Computed values

[r2SCAN] ordered Ga₀.₅Al₁.₅O₃ (R-3), R-3 order with 50% unlike pairs: theoretical band gap = 5.36 eV [expt.: Ga0.5Al1.5O3 (alloy, R-3c): band gap = 7.88 eV (film, XPS energy-loss onset)]
[HSE06] TiO2 (P21/c), on the lattice of HfO2 (remark: doubtful: a control may not isolate what it is meant to, or may not be quite as described): theoretical band gap = 4.15 eV [expt.: TiO2 (TiO2(B)): band gap = 3.0 eV (n-type)]
[PW91] NbTaLi₂O₆ (R-3), -1% uniaxial strain along [1-100]: theoretical band gap = 2.68 eV
[GLLB-SC] Mg2STe (P3m1), -2% biaxial strain in the (0001) plane: theoretical band gap = 3.20 eV
[HSE06] PdPtSe₂S₂, 2D sheet, +1.6% biaxial strain in its plane: theoretical band gap = 1.84 eV
[PBE] NaCuH2S2 (C2): theoretical band gap = 2.38 eV
[PBE] NiHfSi (F-43m), +3% biaxial strain in the (001) plane: theoretical band gap = 0.39 eV
[LDA] LiTl₂SbI₆ (Fm-3m), on the lattice of Cs2LiSbI6: theoretical band gap = 1.57 eV